Computed values

cubic Sr3BaO4 (space group Pm-3m) (-1% (001) biaxial strain) was studied in SevenNet-0 (machine-learned potential), where its volume equals 18.7 Å³/atom.
monoclinic Au2AgPd3O6 (space group P2/m) was studied in DFT (r2SCAN), where its volume equals 13.7 Å³/atom.
Within OFR2, orthorhombic Ag4HfMg (space group Cmmm) (at 6 GPa) is found to have a volume of 16.7 Å³/atom.
Within MACE-MPA-0 (machine-learned potential), Hf2Au3Cu (space group P4mm) is found to have a volume of 17.8 Å³/atom.
tetragonal TiSrN2 (space group P4/nmm) was studied in DFT (r2SCAN), where its volume equals 14.6 Å³/atom.
rhombohedral WMoBa6O12 (space group R-3) was studied in hybrid DFT (HSE06), where its volume equals 18.3 Å³/atom.
Within DFT (r2SCAN), rhombohedral SnSiGe2 (space group R3m) (+1.5% (0001) biaxial strain) is found to have a volume of 25.5 Å³/atom.
Mg3VO4 (space group P2/c) (-1.2% biaxial strain in the (100) plane) was studied in r2SCAN+rVV10, where its volume equals 9.2 Å³/atom.
As measured, unstrained Ga2O3 (C2/m) has a volume of 10.44 Å³/atom (273 K, diffraction). Ga2O3 (space group R3m) (-1.5% biaxial strain in the (0001) plane) was studied in optB88-vdW, where its volume equals 10.5 Å³/atom.
Within DFT (PBEsol), tetragonal TlCs4ICl4 (space group I4/m) is found to have a volume of 41.5 Å³/atom.
rhombohedral SnGe4SSe4 (space group R3m) (uniaxial [0001] strain of -1%) was studied in SG4 (remark: doubtful: it relaxed to a cell whose proportions differ from the given one's by over 8%), where its volume equals 21.7 Å³/atom.
rhombohedral SnPb4Te5 (space group R-3m) was studied in rev-vdW-DF2, where its volume equals 35.4 Å³/atom.
orthorhombic ZrSc2N3 (space group Immm) was studied in hybrid DFT (HSE06), where its volume equals 11.5 Å³/atom.
HfNbC2 (space group P-6m2) was studied in r2SCAN+SOC, where its volume equals 13.9 Å³/atom.
Within PET-MAD-S 1.6 (machine-learned potential), rhombohedral Cd3BeS2Se2 (space group R3m) (+0.5% (10-10) biaxial strain) is found to have a volume of 24.2 Å³/atom.
Within OFR2, Ca2AuSn (space group P4/mmm) is found to have a volume of 25.0 Å³/atom.
monoclinic Sn5SSeTe3 (space group Cm) was studied in DFT (r2SCAN), where its volume equals 30.3 Å³/atom.
In2AlBN4 (space group I-4) (+1% uniaxial strain along [110]) was studied in PET-OMat-S (machine-learned potential), where its volume equals 11.5 Å³/atom.
Fe3CoMn2 (space group P4/mmm) (at 10 GPa) was studied in MEAM (force field), where its volume equals 11.3 Å³/atom.
hexagonal HfNbS4 (space group P-6m2) was studied in HSE06+D3(BJ), where its volume equals 19.7 Å³/atom.
Within DFT (PBEsol), cubic AlPtTa (space group F-43m) is found to have a volume of 18.1 Å³/atom.
half-Heusler PtTiGe (space group F-43m) (uniaxial [001] strain of +2%) was studied in SOGGA11, where its volume equals 18.0 Å³/atom.
Experimentally, KPF6 (Pa-3) has a volume of 14.32 Å³/atom (diffraction). KPF6 (space group Fm-3m) was studied in PET-MAD-S 1.6 (machine-learned potential), where its volume equals 19.0 Å³/atom.
Within PET-OMat-S+D3(BJ) (machine-learned potential), orthorhombic ZrGeS3Se (space group Cmc21) is found to have a volume of 21.6 Å³/atom.
tetragonal Ti2Zr3Zn (space group P4/mmm) was studied in DFT (PBEsol), where its volume equals 19.0 Å³/atom.
Measurements on LiSrAs (Pnma) find a volume of 23.13 Å³/atom (295 K, diffraction). hexagonal LiSrAs (space group P63/mmc) was studied in PBEsol+D3(BJ), where its volume equals 21.9 Å³/atom.
Within r2SCAN+D3(BJ), trigonal SnHf2SSe5 (space group P3m1) is found to have a volume of 25.1 Å³/atom.
rhombohedral HgSn4SeTe4 (space group R3m) was studied in DFT (PBEsol), where its volume equals 29.2 Å³/atom.
cubic BeCaGe (space group F-43m) was studied in DFT (PBEsol), where its volume equals 20.3 Å³/atom.
rhombohedral BaSbO3 (space group R-3) was studied in HISS+SOC, where its volume equals 15.0 Å³/atom.
Within DFT (PBEsol), chalcopyrite cadmium tin arsenide (+1.6% (110) biaxial strain) is found to have a volume of 28.5 Å³/atom.
GeSi3 (space group I-42d) was studied in DFT-LDA, where its volume equals 20.3 Å³/atom.